Computed values

formula & symmetry & system & theory & result & experiment \\
\hline
AlMg$_{12}$B$_{17}$O$_{39}$ & No. 82 & - & HSE06 & calculated bandgap energy 6.64 eV & - \\
TlCo$_{2}$As$_{2}$ & No. 139 & - & PBEsol & calculated bandgap energy 0.00 eV & - \\
(111) Na$_{3}$GaO$_{4}$ surface & No. 2 & - & r²SCAN & γ$_{surf}$ 0.47 J/m2 & - \\
(01-15) SnInO$_{2}$ surface & No. 166 & - & RPBE & electron work function 4.02 eV & - \\
Sc$_{4}$RbS$_{6}$ & No. 12 & - & r²SCAN & cell volume per atom 22.6 Å³/atom & - \\
CdCa$_{4}$O$_{5}$ & No. 12 & - & r²SCAN & modulus of rigidity 76 GPa; elastic modulus (E) 188 GPa & - \\
AgYCa$_{2}$Te$_{4}$ & No. 139 & - & HSE06 & calculated minimum vertical gap between the valence and conduction bands 2.07 eV & - \\
LaGa6 & I4/mmm & - & r²SCAN & calculated density 6.67 g cm⁻³; energy above the convex hull of competing phases 112 meV/atom; atomization energy per atom 3.30 eV/atom; D(E$_{F}$) 0.39 per eV per atom & - \\
Ni$_{25}$Pr$_{4}$ & No. 166 & - & r²SCAN & B$_{0}$ 156 GPa & - \\
Ti$_{19}$Zn$_{10}$O$_{48}$ & No. 1 & - & r2SCANh & ΔH$_{f}$ -2.91 eV/atom & - \\
CsCl-type PdMg & - & - & r²SCAN & ΔH$_{f}$ -0.72 eV/atom & - \\
Ba$_{2}$As$_{2}$O$_{7}$ & No. 62 & - & HSE06 & HSE06 Fermi surface complexity factor for electrons 1; HSE06 conduction-band effective mass in the light-mass direction 0.46 m₀; effective mass m* of electrons along the axis of largest mass from the HSE06 hybrid functional 0.55 m₀; minimum vertical separation between the two lowest conduction bands near the CBM (HSE06) 0.67 eV; assured electron complexity factor (HSE06) 1; assured electron density-of-states effective mass (HSE06) 0.50 m₀ & - \\
AlScTh & No. 139 & - & r²SCAN & total magnetic moment per atom 0.00 μB/atom & - \\
Hf$_{29}$FeN$_{40}$ & No. 12 & - & r²SCAN & ΔH$_{f}$ -1.78 eV/atom & - \\
Pt13Ag2Au3B2 & P31m & (0001) surface, slab: large & RPBE & energy of carbon adsorption with the revised Perdew–Burke–Ernzerhof (RPBE) functional 1.73 eV; energy of adsorption of CH$_{3}$ (GGA-RPBE) 0.73 eV; RPBE-calculated ΔE$_{ads}$(C) − ΔE$_{ads}$(CH$_{3}$) 1.00 eV & - \\
In(SeO$_4$)(OH) & P2$_1$2$_1$2$_1$ & - & HSE06+D3 & calculated bandgap energy 4.65 eV & - \\
HfAgCsSe$_{3}$ & No. 11 & - & DD-RSH-CAM with spin-orbit coupling & calculated bandgap energy 1.73 eV & - \\
GeAs$_{2}$Te$_{5}$ & No. 62 & - & PBEsol & total magnetic moment per atom 0.00 μB/atom & - \\
Mn8CoNiPt6 & Ama2 & - & r²SCAN & calculated density 12.78 g cm⁻³; energy above the convex hull of competing phases 44 meV/atom; atomization energy per atom 4.92 eV/atom; D(E$_{F}$) 0.24 per eV per atom & - \\
SnNi$_{6}$Sb & No. 59 & - & r²SCAN & B$_{0}$ 187 GPa & - \\
Mg$_{3}$Na$_{6}$Ge$_{4}$Se$_{12}$ & No. 3 & - & derived from HSE06, and from the study of doping limits (r2SCAN, against HSE06's band edges) & width of the Fermi-level window between the doping limits 0.39 eV & - \\
hexagonal Nd$_{2}$O$_{3}$ & - & - & r2SCAN0 & cell volume per atom 15.3 Å³/atom & Nd2O3 (P321): volume = 15.35 Å³/atom (diffraction) \\
Sn$_{7}$InZn$_{8}$Cu$_{16}$Te$_{7}$Se$_{24}$Cl & No. 8 & - & HSEsol & cell volume per atom 24.0 Å³/atom & - \\
Mo$_{7}$CrTlRb$_{7}$Sb$_{8}$O$_{48}$ & No. 8 & - & r²SCAN & cell volume per atom 15.2 Å³/atom & - \\